Simulation summary

According to GGA-PBEsol, BaAgAs (P63/mmc) (+1.5% biaxial strain in the (10-10) plane) has a volume of 27 Å³ per atom. Experimentally, unstrained BaAgAs (P63/mmc) has a volume of 27.32 Å³/atom (diffraction).

According to GGA-PBEsol, Ti3MoSi8 (C222) has a volume of 14 Å³ per atom.

At the GGA-PBE level, LaYAlScO6 (R3) shows a volume of 14 Å³ per atom.

At the PET-OMat-S (machine-learned potential) level, InAlNSb (P3m1) (+1% uniaxial strain along [0001]) shows a volume of 22 Å³ per atom.

At the PET-OMAD-S (machine-learned potential) level, Hf2ZrC3 (P-3m1) shows a volume of 12 Å³ per atom.

According to MACE-MPA-0 (machine-learned potential), ordered CuIn0.5Ga0.5O2 (P-6m2) has a volume of 13 Å³ per atom.

At the GGA-PBEsol level, Lu2YN3 (Immm) shows a volume of 13 Å³ per atom.

According to DFT-LDA, HfMoN2 (P-6m2) has a volume of 10 Å³ per atom.